Computed values

Crystal  Space group  Case  Functional  Remark  Result  expt.
orthorhombic AlCo  Pmm2  uniaxially strained by -2.25% along [001], zero transverse strain  PBE  -  N(E) within ~0.2 eV of E$_F$ 0.761 states/eV per atom; near-E$_F$ spin polarization -39.98 %; highest spin magnetic moment among all atomic sites 1.202 Bohr magnetons  -
monoclinic AsGa$_3$InN$_3$  Cm  -  GFN1-xTB (tight binding)  -  V/N 16.0 Å3/atom  -
cubic AuBiIn$_2$  F$\bar{4}$3m  -  PET-MAD-S 1.6 (machine-learned potential)  -  ΔE$_f$ 0.08 eV atom⁻¹  -
scheelite-type GeHfO$_4$  -  [100]–[001] shear strain: +2.25%  CHGNet 0.3.0 (machine-learned potential)  -  strain energy 0.841 meV/atom; τ$_{shear}$ 1.242 GPa  -
monoclinic AlCd$_3$GaO$_8$Sn  Cm  biaxially strained by +1% in the (010) plane  HSE06@PBE  -  calculated minimum direct energy gap 2.038 eV  -
tetragonal AlBa$_2$O$_6$Ta  P4/mmm  -  LDA  -  ΔE$_f$ -3.35 eV atom⁻¹  -
rhombohedral InSe  R3m  biaxially strained by +0.75% in the (0001) plane  PBE+D3(BJ)  -  V/N 29.3 Å3/atom  -
SnGe3Si2N8  Pm  +6.75% shear strain between [001] and [010]  r2SCAN+rVV10  doubtful  hole effective mass (harmonic mean over directions) 1.884 m0  -
cubic BaHf$_2$O$_6$Sr  Fm$\bar{3}$m  -  SevenNet-l3i5 (machine-learned potential)  -  ΔE$_f$ -3.37 eV atom⁻¹  -
monoclinic BiKO$_6$Zr$_2$  C2/m  -  PBE  -  calculated minimum direct energy gap 3.170 eV  -
Heusler MnPd$_2$Sb  Fm$\bar{3}$m  -  LDA  -  total magnetic moment per atom 1.06 μ_B/atom  saturation moment per atom 1.1 μB (powder)
hexagonal Ba$_3$O$_9$SrTa$_2$  P6$_3$/mmc  -  PBEsol  -  hole effective mass (harmonic mean over directions) 2.516 m0  -